{"formula": "Ge5Si3", "sg": "Pm, no. 6", "case": "+2.4% isotropic strain within the (001) plane", "xc": "Tersoff (force field)", "remark": "without LO-TO splitting", "highest Γ-point phonon frequency [cm^-1]": 431}
{"formula": "BiGaK2O4", "sg": "P2/m, no. 10", "xc": "MACE-MPA-0 (machine-learned potential)", "remark": "without LO-TO splitting", "highest Γ-point phonon frequency [cm^-1]": 474}
{"formula": "AuNi2Pt3", "sg": "P4/mmm, no. 123", "case": "under 5 GPa", "xc": "EAM (force field)", "remark": "without LO-TO splitting", "highest Γ-point phonon frequency [cm^-1]": 243}
{"formula": "AuCuPd2Sc2", "sg": "Amm2, no. 38", "xc": "PET-MAD-S 1.6 (machine-learned potential)", "remark": "without LO-TO splitting", "highest Γ-point phonon frequency [cm^-1]": 249}
{"formula": "Al2Ga3TlP6", "sg": "P3m1, no. 156", "xc": "GFN1-xTB (tight binding)", "remark": "without LO-TO splitting", "highest Γ-point phonon frequency [cm^-1]": 399}
{"formula": "InSr3O", "sg": "Pm-3m, no. 221", "case": "-2% isotropic strain within the (001) plane", "xc": "DFT (PBEsol)", "remark": "without LO-TO splitting", "highest Γ-point phonon frequency [cm^-1]": 252}
{"formula": "AlInZr2", "sg": "P4/mmm, no. 123", "xc": "DFT (PBEsol)", "remark": "without LO-TO splitting", "highest Γ-point phonon frequency [cm^-1]": 307}
{"formula": "zinc-blende ZnSe", "case": "under 2 GPa", "measured": "ZnSe (zincblende, F-43m) at ambient pressure: highest zone-centre phonon 207 cm⁻¹ (Raman scattering)", "xc": "HSE06 hybrid DFT", "remark": "without LO-TO splitting", "highest Γ-point phonon frequency [cm^-1]": 214}
{"formula": "SrO4Br2", "sg": "Ccce, no. 68", "xc": "MACE-MPA-0+D3(BJ) (machine-learned potential)", "remark": "without LO-TO splitting", "highest Γ-point phonon frequency [cm^-1]": 701}
{"formula": "A15 PtTi3", "case": "+2% isotropic strain within the (111) plane", "xc": "DFT (PBEsol)", "remark": "without LO-TO splitting", "highest Γ-point phonon frequency [cm^-1]": 307}
{"formula": "ZnIr2Zr", "sg": "P4/mmm, no. 123", "case": "+0.75% isotropic strain within the (110) plane", "xc": "DFT (PBEsol)", "remark": "without LO-TO splitting", "highest Γ-point phonon frequency [cm^-1]": 224}
{"formula": "Cs3FrI4", "sg": "Cmmm, no. 65", "case": "at the lattice parameters of FrCs3Br4", "xc": "DFT (PBEsol)", "remark": "without LO-TO splitting", "highest Γ-point phonon frequency [cm^-1]": 98}